First-principles data

Fe₇(PO₄)₆ [P1̄, No. 2] by r2SCAN+U => calculated lowest direct bandgap 1.00 eV
La₁₁Y₅O₂₄ [C2, No. 5] by r2SCAN => calculated lowest direct bandgap 3.76 eV
8H-CdI2 [P3m1] by r2SCAN+rVV10 => calculated lowest direct bandgap 2.84 eV, calculated E_gap with SO coupling 2.39 eV; vs measured: CdI2 (P63mc): smallest direct gap 3.8 eV (at an unstated temperature, by optical reflectivity, on a single crystal); CdI2 (phase not stated): band gap 3.1 eV (bulk)
Hg₃GeO₄ [P1, No. 1] by r2SCAN+rVV10 => calculated lowest direct bandgap 2.55 eV, calculated E_gap with SO coupling 2.11 eV